First-principles data

| compound | symmetry | case | functional | remark | result | measured |
|---|---|---|---|---|---|---|
| niobium diphosphide (NbP2) | C2/m, monoclinic | - | PET-MAD-S 1.6 (machine-learned potential) | - | V/N 16.1 A^3/atom | - |
| MgMn3SeSTe2 | Cm, monoclinic | on the lattice of MgCd3SeSTe2 | r2SCAN | - | highest spin moment of any atom 4.499 Bohr magnetons | - |
| Rh4NiCu | P3m1, trigonal | - | r2SCAN | - | reflectance R at λ = 589 nm 70.60 %; optical constant n at 589 nm 2.820; 589 nm extinction coefficient 4.875; optical constant n at 193 nm 0.907; 193 nm extinction coefficient 2.014 | - |
| SnCd2S2Se | I4mm, tetragonal | -0.75% biaxial strain in the (110) plane | r2SCAN | - | out-of-plane strain ε_⊥ for the (110) orientation 0.451 % | - |
| Al3GaNPAs2 | Cm, monoclinic | - | PBEsol0 | - | calculated direct band gap 1.906 eV; median energy of optical transitions 6.090 eV | - |
| montroydite (mercuric oxide) | - | -0.75% uniaxial strain along [100] | rev-vdW-DF2 | - | electron effective mass 1.05 m_0 | - |
| Ca4AgSnN2 | Amm2 | - | PET-OMAD-S (machine-learned potential) | - | lowest zone-center optical phonon frequency (negative if imaginary) 64.66 cm⁻¹ | - |
| Ru3AlCo3 | R3m, rhombohedral | -3.6% uniaxial strain along [0001] | r2SCAN | not the ground state | magnetization M 1.14 μB/atom | - |
| Ti2VAu | P42/mmc, tetragonal | - | HSE06 | - | V/N 15.5 A^3/atom | - |
| Cd3Be2STe4 | Cm, monoclinic | - | r2SCAN | - | V/N 27.6 A^3/atom | - |
| Li2SnI4 | P-1, triclinic | C2/m order | HSE12 | - | calculated VBM–CBM gap 2.72 eV | - |
| C5H5ClIN | P21/m, monoclinic | -0.75% uniaxial strain along [001] | HSE06+D3 | - | V/N 14.5 A^3/atom | unstrained C5H5ClIN (P21/m): volume = 14.63 Å³/atom (295 K, diffraction) |
| Ba2PdNiSb2 | P-6m2, hexagonal | -1.2% biaxial strain in the (0001) plane | HSE06 | doubtful: the cells may be in different spin or electronic states, so their differences needn't come from the stated change | magnetization M 0.05 μB/atom | - |
| ScCu5Au4 | C2/m | - | r2SCAN | - | E_form -0.20 eV atom⁻¹ | - |
| BaTiPb2O6 | F-43m, cubic | - | PBEsol | - | E_form -2.08 eV atom⁻¹ | - |
| TaNbW2Co8 | P3m1 | - | PBEsol | without LO-TO splitting | highest optical phonon frequency at Γ 400 cm⁻¹ | - |
| K2AlGaSe4 | C2, monoclinic | C2 order with 100% unlike pairs | HSE06 | - | calculated VBM–CBM gap 3.57 eV | - |
| CaMg2Co | Cmcm, orthorhombic | - | PBEsol+DMFT | - | calculated VBM–CBM gap 0.00 eV | - |
| Nb4PbGaC2 | P-6m2 | - | LDA | - | reflectance R at λ = 589 nm 49.82 %; optical constant n at 589 nm 3.535; 589 nm extinction coefficient 2.759; optical constant n at 193 nm 1.821; 193 nm extinction coefficient 2.602 | - |
| hexagonal InGaO3 | P63/mmc, hexagonal | - | HSE06 | - | unit cell dimension a 3.320 Å; c lattice constant 12.06 Å; D_calc 6.707 g cm⁻³; mean nearest-neighbor separation 1.990 Å; shortest Ga–neighbor distance in the first coordination shell 1.917 Å; distance from Ga to its farthest first-shell neighbor 1.964 Å | a = 3.31, c = 12.039 Å (diffraction) |
| double perovskite strontium copper tungstate | - | +1.5% biaxial strain in the (100) plane | r2SCAN | - | c lattice constant 8.733 Å; D_calc 6.763 g cm⁻³; mean nearest-neighbor separation 2.078 Å; shortest Sr–neighbor distance in the first coordination shell 2.657 Å; distance from Sr to its farthest first-shell neighbor 2.745 Å; out-of-plane strain ε_⊥ for the (100) orientation -1.056 % | unstrained Sr2CuWO6 (I4/m): a = 5.429, c = 8.416 Å (300 K, neutron powder diffraction) |
| K2LiGaF6 | Fm-3m, cubic | at 5 GPa | PBEsol | - | electron effective mass 0.69 m_0 | - |
| Na2CaSiSe4 | I-42m, tetragonal | - | HSE06 | - | E_form -1.21 eV atom⁻¹ | - |
| zinc tin nitride (ZnSnN2) | P21/c, monoclinic | - | HSEsol | - | calculated VBM–CBM gap 1.30 eV | - |